GFN1-xTB (tight binding) predicts that hexagonal BP (P-6m2, No. 187) has a shear modulus (Hill average) of 37.36 GPa, a Young's modulus (Hill average) of 96.23 GPa, an elastic constant C11 of 411.7 GPa, an elastic constant C12 of 155.6 GPa and an elastic constant C13 of 2.34 GPa. When BP (F-43m) is measured, the shear modulus is 157 GPa (polycrystal, derived from nanoindentation modulus and X-ray bulk modulus) and the Young's modulus is 324 GPa.
SevenNet-l3i5 (machine-learned potential) gives tetragonal GeO8Pb2Si (I-4, No. 82) a shear modulus (Hill average) of 26.58 GPa, a Young's modulus (Hill average) of 73.65 GPa, an elastic constant C11 of 214.1 GPa, an elastic constant C12 of 138.3 GPa, an elastic constant C13 of 77.06 GPa and an elastic constant C33 of 93.41 GPa.
MACE-MPA-0 (machine-learned potential) predicts that trigonal AlBN2 (P3m1, No. 156) has a shear modulus (Hill average) of 127.1 GPa, a Young's modulus (Hill average) of 321.1 GPa, an elastic constant C11 of 402.2 GPa, an elastic constant C12 of 152.9 GPa, an elastic constant C13 of 85.86 GPa and an elastic constant C33 of 589.3 GPa.
DFT (r2SCAN) predicts that rock-salt SnTe has a shear modulus (Hill average) of 30.82 GPa, a Young's modulus (Hill average) of 75.02 GPa, an elastic constant C11 of 126.7 GPa, an elastic constant C12 of 2.93 GPa, an elastic constant C44 of 18.54 GPa and a Poisson's ratio (Hill average) of 0.217. In experiments on it, the shear modulus is 19.7 GPa (ultrasonic pulse echo), the Young's modulus is 51.2 GPa (ultrasonic pulse echo), the C11 is 109.3 GPa (cubic, 293 K), the C12 is 2.1 GPa (cubic, 293 K), the C44 is 9.69 GPa (298 K) and the Poisson's ratio is 0.3 (ultrasonic pulse echo).
DFT (r2SCAN) predicts that tetragonal AsTa (I41md, No. 109) has a shear modulus (Hill average) of 99.94 GPa, a Young's modulus (Hill average) of 254.4 GPa, an elastic constant C11 of 308.6 GPa, an elastic constant C12 of 157.3 GPa, an elastic constant C13 of 126.6 GPa and an elastic constant C33 of 257.2 GPa.
PET-OMAD-S (machine-learned potential) predicts that orthorhombic Au4In7Sb (Amm2, No. 38) has a shear modulus (Hill average) of 11.92 GPa, a Young's modulus (Hill average) of 33.84 GPa, a Poisson's ratio (Hill average) of 0.420, a longitudinal speed of sound in a polycrystal of 2.928 km/s, a transverse speed of sound in a polycrystal of 1.089 km/s and an elastic Debye temperature of 128.3 K.
PET-OMat-S (machine-learned potential) predicts that orthorhombic ordered W0.75Mo0.25O3 (Cmmm, No. 65) has a shear modulus (Hill average) of 125.7 GPa and a Young's modulus (Hill average) of 315.1 GPa.
PET-OMAD-S (machine-learned potential) predicts that orthorhombic Ga2SeTe3Tl2 (Cmcm, No. 63) has a shear modulus (Hill average) of 15.28 GPa, a Young's modulus (Hill average) of 38.46 GPa, a highest zone-centre vibration of the computed cell of 233.8 cm⁻¹, an energy relative to the Fmm2 order of -1.243 meV/atom, a Poisson's ratio (Hill average) of 0.259 and a longitudinal speed of sound in a polycrystal of 2.527 km/s.
PET-OMAD-S (machine-learned potential) predicts that δ-NNb has a shear modulus (Hill average) of 168.0 GPa, a Young's modulus (Hill average) of 434.6 GPa, an elastic constant C11 of 688.1 GPa, an elastic constant C12 of 181.5 GPa, an elastic constant C44 of 126.9 GPa and a Poisson's ratio (Hill average) of 0.293. Experiment gives NNb (Fm-3m) a shear modulus of 165 GPa (Voigt average of elastic constants measured by neutron scattering), a Young's modulus of 360 GPa (cubic, 298 K), a C11 of 608 GPa (295 K, neutron scattering), a C12 of 134 GPa (295 K, neutron scattering), a C44 of 117 GPa (295 K, neutron scattering) and a Poisson's ratio of 0.26 (sound velocity).
PET-OMAD-S (machine-learned potential) predicts that rhombohedral C5Ti3VW (R3m, No. 160) has a shear modulus (Hill average) of 159.9 GPa, a Young's modulus (Hill average) of 401.8 GPa, an elastic constant C11 of 482.4 GPa, an elastic constant C12 of 152.8 GPa, an elastic constant C13 of 190.7 GPa and an elastic constant C33 of 442.2 GPa.
EAM (force field) predicts that hcp Ag (P63/mmc) (started as hcp) has a shear modulus (Hill average) of 36.14 GPa, a Young's modulus (Hill average) of 97.09 GPa, an energy relative to the fcc structure of 0.33 meV/atom, a Poisson's ratio (Hill average) of 0.343, a longitudinal speed of sound in a polycrystal of 3.803 km/s and a transverse speed of sound in a polycrystal of 1.857 km/s. Experiment gives Ag (Fm-3m) a Poisson's ratio of 0.366 (300 K) and a transverse speed of sound of 1610 m/s (298 K). Experiment gives Ag (fcc) a longitudinal speed of sound of 3650 m/s (mode not stated in source). Experiment gives Ag (fcc, Fm-3m) a shear modulus of 29 GPa and a Young's modulus of 76 GPa (293 K).
MACE-MPA-0 (machine-learned potential) gives cubic In3N4Zr (Pm-3m, No. 221) a shear modulus (Hill average) of 69.63 GPa, a Young's modulus (Hill average) of 182.2 GPa, an elastic constant C11 of 235.4 GPa, an elastic constant C12 of 119.8 GPa, an elastic constant C44 of 78.85 GPa and a Poisson's ratio (Hill average) of 0.308.